DFT results

With r2SCAN+rVV10, we obtain for AgTe3 [No. 229] a heat of formation of -0.02 eV/atom.

Calculations on RbInTe2 [No. 140] with HSE yield a calculated band gap of 1.88 eV.

With r2SCAN+rVV10, we obtain for a neutral N vacancy in In2AlN3 [Cmc21] (N-rich) a ΔE_f of 2.07 eV.

With r2SCAN+rVV10, we obtain for thiogallate-type CdAl2Se4 a crystal density of 4.48 g/cc, an energy above the lowest-energy combination of other phases of -21 meV atom⁻¹ and an atomisation energy per atom of 3.76 eV/atom. Experimentally, it has a density of 4.54 g/cm³ (defect chalcopyrite).

With r2SCAN+rVV10, we obtain for PbY3Bi4Te12 [No. 160] a volume of 34.5 Å³ per atom.

With HSE, we obtain for Sc2GaSiSe4 [No. 164] a net magnetization of 0.00 μ_B/atom.

Calculations on the Sr6ZrO8(111) surface [No. 225] with r²SCAN (remark: on (111), C nearest to Sr, H to O) yield an E_a(CH4(g) dissociative adsorption, r2SCAN) of 0.20 eV.

Calculations on PbO [No. 62] with HSE yield a calculated smallest direct band-gap energy E_g,dir of 2.81 eV. In experiments on PbO (P4/nmm), the smallest direct gap is 2.84 eV (300 K, optical absorption).

With r²SCAN, we obtain for SrZrTeO6 [No. 149] a volume of 14.9 Å³ per atom.

With r2SCAN+rVV10, we obtain for YCdScTe4 [No. 74] a net magnetization of 0.00 μ_B/atom.

With r2SCAN+rVV10, we obtain for GdAg14Cd6GaSn6Te14Se14 [No. 5] (remark: the magnetic order is undecided) a maximum local magnetic moment of 6.98 μ_B, a μ_0M_s of 0.05 T and an energetic preference for ferromagnetism over the lowest-lying alternative ordering of 0.0 meV per magnetic atom.

Calculations on the SrMgSiO4(010) surface [No. 62] with r²SCAN yield an ionisation energy of 3.38 eV.

Calculations on AlIrCl6 [No. 13] with r2SCAN+rVV10 yield a net magnetization of 0.00 μ_B/atom.

With r²SCAN, we obtain for Ba2TiO3(O2) [No. 19] a shear modulus of 35 GPa and an elastic modulus (E) of 89 GPa.

Calculations on the MoAlGe(311) surface [No. 22] with r²SCAN yield a surface energy per unit area of 1.87 J/m².

Calculations on the (02-21) surface of CuTaO3 [R-3c] with GGA-PBEsol yield a surface energy per unit area of 0.78 J/m².

Calculations on CrTi16V7O40 [P1] with r2SCAN+U yield a calculated band gap of 0.42 eV.

With r²SCAN, we obtain for CdCoO2 [No. 166] a crystal density of 7.51 g/cc, an atomisation energy per atom of 3.97 eV/atom and a total DOS at the Fermi energy of 0.026 per eV per atom.

Calculations on the HfPdGe(100) surface [No. 216] with r²SCAN yield a WF of 3.78 eV.

Calculations on YZrCo2 [No. 38] with GGA-PBEsol yield a crystal density of 7.13 g/cc, an energy above the lowest-energy combination of other phases of 85 meV atom⁻¹ and a total DOS at the Fermi energy of 0.74 per eV per atom.

Calculations on Sc5Sb4Te [No. 71] with r2SCAN+rVV10 yield a volume of 25.1 Å³ per atom.

With r²SCAN, we obtain for Sc12Co2RuSnSi2 [No. 71] a heat of formation of -0.52 eV/atom.

With r²SCAN, we obtain for Hf5Sn2N4 [No. 187] a Wulff-averaged surface energy of 0.83 J/m², a surface area fraction of the dominant form on the equilibrium crystal shape of 62 %, a Wulff shape flatness of 3.11, a crystal elongation from the Wulff construction of 1, a Wadell sphericity of the Wulff polyhedron of 0.72 and a formation energy ΔE_f for a 5 nm crystallite of -1.276 eV/atom.

With r2SCAN+rVV10, we obtain for ZnTcO3F3 [No. 4] a heat of formation of -1.98 eV/atom.